{"formula": "BiOF", "sg": "R-3m, #166", "xc": "GGA-PBEsol", "calculated lowest direct bandgap [eV]": 3.069, "measured": "BiOF (P4/nmm): band gap 3.64 eV (optical gap)"}
{"formula": "Co6SiSb", "sg": "P4/mmm, #123", "case": "-2.25% uniaxial strain along [001]", "xc": "GGA-PBEsol", "⟨ε⊥⟩ [%]": 0.918}
{"formula": "Mo4SiGe", "sg": "Pmc21", "xc": "MACE-MPA-0 (machine-learned potential)", "remark": "without LO-TO splitting", "highest Γ-point phonon frequency [1/cm]": 274}
{"formula": "FeSe2I", "sg": "C2/m, #12", "xc": "SOGGA", "remark": "doubtful: it includes the strain energy of another functional's geometry", "formation energy per atom [eV/atom]": -0.20}
{"formula": "LuCo", "sg": "Cmcm, #63", "xc": "r²SCAN", "mass density [g cm⁻³]": 10.53, "average nearest-neighbour interatomic distance [Å]": 2.507, "unit-cell parameter a [Å]": 3.971, "cell length b [Å]": 9.860, "c-axis lattice parameter [Å]": 3.768, "Lu-site bond length averaged over the 7 nearest neighbours [Å]": 2.865}
{"formula": "orthorhombic antiperovskite Ca3SiO", "sg": "Pnma, #62", "case": "-2.25% uniaxial strain along [100], other dimensions held", "xc": "GGA-PBEsol", "strain energy [meV/atom]": 4.686, "stress along the uniaxial loading direction (positive for tension) [GPa]": -3.209}
{"formula": "Mo5W4Al", "sg": "P4/mmm, #123", "case": "on the lattice of Ta5W4Al", "xc": "SevenNet-l3i5 (machine-learned potential)", "elastic stiffness coefficient c44 [GPa]": 51.32, "VRH Poisson's ratio": 0.367, "vL (polycrystal) [km s⁻¹]": 4.495, "aggregate shear-wave velocity VS [km s⁻¹]": 2.060, "Debye temperature from elastic wave velocities [K]": 269.0}
{"formula": "VS2H", "sg": "R3m, #160", "xc": "DFT-LDA", "hole effective mass (harmonic mean over directions) [m_e]": 2.208, "G_VRH [GPa]": 42.47, "VRH Young's modulus [GPa]": 103.4, "elastic stiffness coefficient c11 [GPa]": 249.6, "elastic stiffness coefficient c12 [GPa]": 74.21}